First-principles data

Sc$_{2}$InAlN$_{4}$ (space group P2/m) (-1% isotropic strain within the (001) plane) was studied in HSE, where its computed smallest direct gap equals 2.657 eV. GeSi$_{3}$O$_{8}$ (space group C2) (+2% isotropic strain within the (100) plane) was studied in LDA, where its computed smallest direct gap equals 4.819 eV. Hf$_{2}$SnGeO$_{8}$ (space group Immm) (+0.5% isotropic strain within the (100) plane) was studied in GGA-PBE, where its computed smallest direct gap equals 2.045 eV. Within GFN1-xTB (tight binding), Mo4SSe7 (space group Pm) (-1% uniaxial strain along [100]) (remark: doubtful: it relaxed to a cell whose proportions differ from the given one's by over 8%) is found to have a computed smallest direct gap of 1.119 eV. Within LDA, Bi$_{2}$Se$_{3}$ (bismuth triselenide) (space group Pnma) (at a pressure of 1.5 GPa) is found to have a computed smallest direct gap of 0.807 eV. Experiment gives Bi2Se3 (rhombohedral tetradymite, R-3m) at ambient pressure a band gap of 0.22 eV (10 K, luminescence). Within GGA-PBEsol, Ge2SbS2I3 (space group Cmcm) (at 0.5 GPa) is found to have a computed smallest direct gap of 0.674 eV. Hf$_{3}$N$_{4}$ (hafnium(IV) nitride) (space group I-43d) was studied in PBE0@PBE, where its computed smallest direct gap equals 3.760 eV. In experiments on Hf3N4 (cubic (c-Hf3N4), I-43d), the band gap is 1.8 eV. Within PBE0@PBE, WMoS3Se (space group Cm) (+2.25% shear strain between [001] and [010]) is found to have a computed smallest direct gap of 2.856 eV. Within HSE, Pb$_{2}$SnTiO$_{6}$ (space group P4mm) is found to have a computed smallest direct gap of 3.483 eV. Within r2SCAN+SOC, 6H-germanium carbide (P63mc starting geometry (form 1)) is found to have a computed smallest direct gap of 3.578 eV. MgZnGe$_{2}$O$_{6}$ (space group R3) was studied in HSE03, where its computed smallest direct gap equals 4.385 eV. Ba$_{2}$ZrTiO$_{6}$ (space group Amm2) was studied in B3LYP, where its computed smallest direct gap equals 4.926 eV.